Compound; Space group; Case; observed; Theory; Remark; Highest Γ-point phonon frequency [cm^-1]
WS2; P63/mmc; biaxially strained by -1% in the (0001) plane; WS2 (P63/mmc): highest zone-centre phonon = 438 cm⁻¹ (at 300 K, by infrared reflectance, on a pressed pellet); PBE+D3(BJ); without LO-TO splitting; 443
ScAsGa4Al2N8; I-4m2; -; -; PET-OMAD-S (machine-learned potential); without LO-TO splitting; 684
RbCd2BO3F2; R32; -; -; SevenNet-l3i5 (machine-learned potential); without LO-TO splitting; 1199
L12 Ni3Au; -; -; -; GGA-PBEsol; without LO-TO splitting; 256
Ag2FCl; P4/mmm; -; -; PET-MAD-S 1.6 (machine-learned potential); without LO-TO splitting; 254
LiHgP; F-43m; +3% biaxial strain in the (111) plane; -; PBE+D3(BJ); without LO-TO splitting; 273
B20 CoSi; P213; -; highest zone-centre phonon = 423.4 cm⁻¹ (B20 cubic, single crystal, 40 K, inelastic neutron scattering); GGA-PBE; without LO-TO splitting; 423
CsLiTa2O6; Fm-3m; -; -; MACE-MPA-0 (machine-learned potential); without LO-TO splitting; 838
CdZnSSe; R3m; -; -; r²SCAN; without LO-TO splitting; 277
Sc2LaAlO6; R3; -; -; SevenNet-0 (machine-learned potential); without LO-TO splitting; 673
rock-salt BaS; Fm-3m; -2% [001] uniaxial strain; unstrained BaS (Fm-3m): highest zone-centre phonon = 150 cm⁻¹ (infrared reflection TO mode); GGA-PBE; without LO-TO splitting; 165
Cs2LiSbI6; Fm-3m; at 1.5 GPa; -; PET-OMAD-S (machine-learned potential); without LO-TO splitting; 250